Simulation summary

Within DFT-HSE06, Pt2TeI2 in I-4m2, tetragonal is found to have a computed smallest valence-to-conduction band separation at the same k-point of 1.99 eV. Zn(BH4)2 in I4_122, tetragonal was studied in DFT-HSE06, where its computed smallest valence-to-conduction band separation at the same k-point equals 6.67 eV. Within DFT-HSE06, phenacite-type Ge3N4 is found to have a computed smallest valence-to-conduction band separation at the same k-point of 3.70 eV. Within DFT-HSE06, Na2MgF4 in Cmmm, orthorhombic is found to have a computed smallest valence-to-conduction band separation at the same k-point of 8.87 eV. Within DFT-HSE06, SbBr3 in P6_3/mmc, hexagonal is found to have a computed smallest valence-to-conduction band separation at the same k-point of 3.36 eV. In experiments on HgIn2S4 (Fd-3m), the smallest direct gap is 1.75 eV (optical reflection). HgIn2S4 in Fd-3m was studied in DFT-r2SCAN, where its computed smallest valence-to-conduction band separation at the same k-point equals 1.19 eV. Within DFT-HSE06, NaScMo2O8 in P-3m1 is found to have a computed smallest valence-to-conduction band separation at the same k-point of 5.20 eV. Tl2HgS2 in Pbca was studied in DFT-HSE06, where its computed smallest valence-to-conduction band separation at the same k-point equals 1.83 eV and its computed E_g^SOC equals 1.62 eV. Within DFT-HSE06, α-GeTe is found to have a computed smallest valence-to-conduction band separation at the same k-point of 0.95 eV. K2P2S6 in Immm, orthorhombic was studied in DFT-HSE06, where its computed smallest valence-to-conduction band separation at the same k-point equals 2.65 eV. Within DFT-HSE06, antifluorite Li2Te in Fm-3m, cubic is found to have a computed smallest valence-to-conduction band separation at the same k-point of 4.05 eV. Within DFT-HSE06, NaNb2O4Br3 in Cmm2, orthorhombic is found to have a computed smallest valence-to-conduction band separation at the same k-point of 1.48 eV. Within DFT-HSE06, TlCaSbTe3 in C2/m is found to have a computed smallest valence-to-conduction band separation at the same k-point of 0.95 eV. Within DFT-HSE06, Li4TaAs3 in Ibca, orthorhombic is found to have a computed smallest valence-to-conduction band separation at the same k-point of 1.48 eV and a computed E_g^SOC of 1.46 eV. ZnCN2 in P4_2/mmc, tetragonal was studied in DFT-HSE06, where its computed smallest valence-to-conduction band separation at the same k-point equals 4.17 eV, its crystallographic density D_x equals 3.32 g/cc and its signed distance to the hull of all other phases (positive above) equals 48 meV per atom. CoAlV2O8 in P2, monoclinic was studied in DFT-HSE06, where its computed smallest valence-to-conduction band separation at the same k-point equals 2.32 eV. LaTi2O5F in Pnma, orthorhombic was studied in DFT-HSE06, where its computed smallest valence-to-conduction band separation at the same k-point equals 4.62 eV. In the lab, CaMoO4 (I41/a) shows a band gap of 4.5 eV (tetragonal scheelite, single crystal, optical absorption). scheelite-type CaMoO4 in I4_1/a, tetragonal was studied in DFT-HSE06, where its computed smallest valence-to-conduction band separation at the same k-point equals 4.88 eV. Experimentally, AgCrSe2 (R3m) has a smallest direct gap of 0.84 eV (film, 100 nm, optical absorption edge). AgCrSe2 in R3m, rhombohedral was studied in DFT-HSE06, where its computed smallest valence-to-conduction band separation at the same k-point equals 1.93 eV. Within DFT-PBEsol, NaAlH4 in I-4, tetragonal is found to have a computed smallest valence-to-conduction band separation at the same k-point of 4.83 eV. In the lab, CdTe (F-43m) shows a band gap of 1.44 eV (cubic, direct) and a density of 5.85 g/cm³ (polycrystal, hot-pressed). zinc-blende CdTe was studied in PBE0, where its computed smallest valence-to-conduction band separation at the same k-point equals 2.09 eV and its crystallographic density D_x equals 5.63 g/cc. Within DFT-r2SCAN, KAg2PS4 in I-42m, tetragonal is found to have a computed smallest valence-to-conduction band separation at the same k-point of 2.07 eV. Within DFT-HSE06, Na2MgSnTe4 in I-42m, tetragonal is found to have a computed smallest valence-to-conduction band separation at the same k-point of 1.57 eV. Within DFT-HSE06, NaWO3(OH)·H2O in P21 is found to have a computed smallest valence-to-conduction band separation at the same k-point of 3.53 eV.